Simulation summary

| crystal | symmetry | case | method | result | observed |
|---|---|---|---|---|---|
| TaNbCN | P4/mmm | +1.5% uniaxial strain along [001] | PBE | cell volume per atom 11 A^3/atom | - |
| CeRuPO | P4/nmm, #129 | - | r²SCAN+rVV10 | total magnetic moment per atom 0.2 Bohr magnetons per atom | saturation moment per atom = 0.3 μB (tetragonal ZrCuSiAs type, single crystal, in a saturating field, in the basal plane, magnetization) |